When tetragonal tin(IV) sulfide (SnS<sub>2</sub>) in #122 ((100) plane strained biaxially by -3%) is calculated with PBE+D3+SOC, the computed direct band gap is 1.703 eV. Experiment gives unstrained SnS2 (CdI2 type (C6), P-3m1) a smallest direct gap of 2.88 eV (direct transition, optical absorption). We ran revPBE on cubic perovskite silver niobium oxide and found that its computed direct band gap is 1.609 eV. In experiments on AgNbO3 (Pbcm), the optical gap is 2.8 eV (roughly, at an unstated temperature, by optical absorption, on a polycrystal). We ran PBEsol+D3(BJ) on trigonal Ga<sub>2</sub>PAs in #156 and found that its computed direct band gap is 0.977 eV. Experiment gives GaP0.5As0.5 (alloy, F-43m) a smallest direct gap of 2.04 eV (polycrystal, 1e+17 carriers per cm³, 300 K, electroreflectance). When hexagonal GaTaC<sub>2</sub> in #186 is calculated with PBE0, the computed direct band gap is 2.575 eV. When rhombohedral Sc<sub>3</sub>NO<sub>3</sub> in #166 is calculated with DFT-PBEsol, the computed direct band gap is 1.854 eV. We ran DFT (LDA) on a sheet of PbTiBr6 (+3.2% uniaxial strain along a shortest lattice vector) and found that its computed direct band gap is 1.426 eV. When tetragonal Mg<sub>2</sub>CdZnS<sub>4</sub> in #121 is calculated with HSE06@PBE, the computed direct band gap is 3.278 eV. We ran HSE06@PBE on Pb2HfZrO6 in R3m and found that its computed direct band gap is 4.499 eV. We ran DFT-HSE06 on Li2BiNbO6 in R3 and found that its computed direct band gap is 2.833 eV. We ran GW (G₀W₀@PBE) on CdI2-type hafnium disulphide (+3.38% [1-100]/[11-20] shear strain) and found that its computed direct band gap is 2.807 eV. When cubic lanthanum oxide fluoride (LaOF) in #216 is calculated with r2SCAN+rVV10, the computed direct band gap is 5.403 eV. When tetragonal LiBiGe<sub>2</sub>O<sub>6</sub> in #123 (under 9 GPa pressure) is calculated with HSE06+D3(BJ), the computed direct band gap is 4.093 eV. When tetragonal Pb<sub>2</sub>CdCl<sub>6</sub> in #139 is calculated with DFT-r2SCAN, the computed direct band gap is 3.165 eV. We ran GW (G₀W₀@PBE) on monoclinic Sn<sub>4</sub>S<sub>3</sub>Se<sub>5</sub> in #8 ((010) plane strained biaxially by -4.5%) (remark: doubtful) and found that its computed direct band gap is 0.646 eV. When a sheet of PbZnTe2 (+1% biaxial strain in its plane) is calculated with revPBE+D3(BJ), the computed direct band gap is 1.511 eV. We ran r2SCAN+D4 on CuInSe2 in P63/mmc and found that its computed direct band gap is 0.796 eV. When CuInSe2 (chalcopyrite, I-42d) is measured, the band gap is 0.98 eV.